DFT results

| Compound | Space group | Case | experiment | Theory | Remark | Result |
|---|---|---|---|---|---|---|
| PdPtTe2 | Pmmm | - | - | DFT (PBE) | - | calculated VBM–CBM gap 0.00 eV |
| tin indium aluminum oxide Sn$_{2}$InAl$_{3}$O$_{8}$ | Cm | - | - | DFT (PBEsol) | - | formation energy per atom -2.21 eV/atom |
| Sn$_{3}$SSe$_{5}$ | R3 | (0001) plane strained biaxially by +1.5% | unstrained Sn3SSe5 (alloy, P-3m1): optical gap = 1.41 eV (300 K, piezoreflectance) | PBE+D3 | - | calculated direct band gap 0.565 eV |
| MoWS$_{2}$Se$_{2}$ | P$\bar{6}$m2 | - | - | DFT (PBE) | - | harmonic mean of the directional hole effective masses 0.727 m0 |
| lanthanum bismuth aluminum oxide La$_{2}$BiAlO$_{6}$ | P4/mmm | - | - | r2SCAN meta-GGA | doubtful: it includes the strain energy of another functional's geometry | formation energy per atom -2.60 eV/atom |
| Ga$_{2}$TeSe | P$\bar{6}$m2 | - | - | PET-OMAD-S+D3(BJ) (machine-learned potential) | - | mean atomic volume 25.5 Å^3/atom |
| GeSiO4 | P312 | - | - | PBE0 | - | calculated direct band gap 7.121 eV |
| iridium nickel germanide IrNiGe | Amm2 | - | - | MACE-MPA-0 (machine-learned potential) | - | wavenumber of the lowest-lying optical phonon at the Brillouin zone centre (negative if imaginary) 67.02 cm⁻¹ |
| CoPtSi2 | P21 | - | - | MACE-MPA-0 (machine-learned potential) | - | modulus of rigidity (Hill average) 43.82 GPa; Hill-averaged Young's modulus 122.8 GPa; ν (Hill average) 0.401; longitudinal sound velocity v$_{l}$ (polycrystalline) 5.107 km s⁻¹; transverse sound velocity v$_{t}$ of the polycrystalline aggregate 2.075 km s⁻¹; Debye characteristic temperature from elastic data 300.1 K |
| SnPtS2Te2 | P2/m | - | - | DFT (PBEsol) | doubtful | a-axis length 5.614 Å |
| KTiOS | Pmm2 | - | - | DFT (PBE) | - | formation energy per atom -1.66 eV/atom |
| strontium hafnium manganese oxide Sr$_{2}$HfMnO$_{6}$ | P4/mmm | (001) plane strained biaxially by -2.4% | - | DFT (PBEsol) | not the ground state | out-of-plane strain ε$_{⊥}$ for the (001) orientation 1.190 % |
| BN | P-6m2 | at 2 GPa | BN (P-6m2) at ambient pressure: optical gap = 6.04 eV (deep-UV cryogenic micro-photoluminescence of the exciton) | HSE06@PBE | - | calculated VBM–CBM gap 5.61 eV |
| layered perovskite NiK$_{2}$F$_{4}$ | - | - | - | DFT (PBEsol) | - | calculated VBM–CBM gap 1.53 eV |
| ZrSi$_{2}$O$_{6}$ | C222 | (001) plane strained biaxially by -2.4% | - | SevenNet-0 (machine-learned potential) | - | strain energy 5.984 meV/atom; half-trace of the in-plane stress tensor (compression negative) -2.263 GPa |
| platinum germanide PtGe | I$\bar{4}$m2 | - | PtGe (Pnma): volume = 16.08 Å³/atom (diffraction) | PBEsol+SOC | - | mean atomic volume 16.7 Å^3/atom |
| NaCl-type ScS | - | - | volume = 17.23 Å³/atom (diffraction) | PET-OMAD-S (machine-learned potential) | - | mean atomic volume 17.0 Å^3/atom |
| SnGe2SiO8 | C2/m | +1.5% biaxial strain in the (001) plane | - | DFT-LDA | - | mean atomic volume 9.5 Å^3/atom |
| TaVC2 | P4/mmm | - | - | PW91 | - | DOS within ~0.2 eV of E$_{F}$ 0.512 states/eV per atom; ⟨v$_{F}$⟩ 5.133 10⁵ m/s |
| ruthenium palladium nickel silicide RuPdNiSi$_{6}$ | P3m1 | - | - | DFT (PBEsol) | - | DOS within ~0.2 eV of E$_{F}$ 0.264 states/eV per atom |
| L12 Ir$_{3}$Zr | - | - | - | r2SCAN meta-GGA | without LO-TO splitting | maximum zone-center phonon frequency (no LO-TO splitting) 206 cm⁻¹ |
| CuTlSe2 | I-42d | -0.75% biaxial strain in the (110) plane | - | PBE+D3(BJ) | - | calculated VBM–CBM gap 0.00 eV |
| Cr3Se4 | C2/m | on the lattice of Ni3Se4 | - | DFT (PBE) | - | magnetic moment per atom 1.14 Bohr magnetons per atom |
| In$_{2}$AsSb | P$\bar{4}$m2 | - | - | DFT-LDA | - | wavenumber of the lowest-lying optical phonon at the Brillouin zone centre (negative if imaginary) 34.72 cm⁻¹ |